First-principles data

Crystal & Space group & System & Method & Remark & Result & experiment \\
\hline
Sn4Te3Se & Pm-3m & - & r2SCAN & - & volume 31 Å³ per atom & - \\
MnFe7 & I4/mmm & - & r2SCAN & doubtful & lattice constant a 4.017 Å; lattice constant c 11.42 Å & - \\
alpha-magnesium sesquicarbide(100) surface & - & film thickness 7.9 Å & r2SCAN & - & calculated smallest direct gap 1.204 eV & - \\
Zn$_3$Mo$_2$O$_9$ & #11 & - & PBE0 & - & calculated widest gap near the Fermi level 5.557 eV; calculated gap between filled and empty levels 5.557 eV & - \\
Co3Pd & I4/mmm & (100) surface, 3.6 Å film & r2SCAN+rVV10 & - & net moment 1.6 μB per atom & - \\
Hf2Ge & P-62m & neutral Hf vacancy (11-fold site), 27-atom cell & PBEsol & - & density of states within about 0.4 eV of the Fermi level 0.683 states/eV per atom & - \\
YGa$_6$ & #125 & - & PBEsol & - & volume 18 Å³ per atom & volume = 19.07 Å³/atom (diffraction) \\
Au$_3$Ag$_2$In(001) surface & #10 & film thickness 12.8 Å & TM & - & calculated band gap 0.0 eV & - \\
Hf$_4$GeSi & #124 & - & PBEsol & - & volume 18 Å³ per atom & - \\
In$_3$GaAs$_3$Sb & #1 & neutral In antisite on the Sb site, 32-atom cell, chemical potentials of the pure elements & LDA & doubtful: it includes the strain energy of another functional's geometry & defect formation energy 1.3 eV & - \\
YAP (yttrium orthoaluminate) & - & Ge replacing O (5-fold site), sublattice concentration 1/24 & r2SCAN & - & substitution energy 13.1 eV & - \\
PtAgGa$_2$ & #26 & - & r2SCAN+SOC & doubtful & density of states within about 0.4 eV of the Fermi level 0.246 states/eV per atom & - \\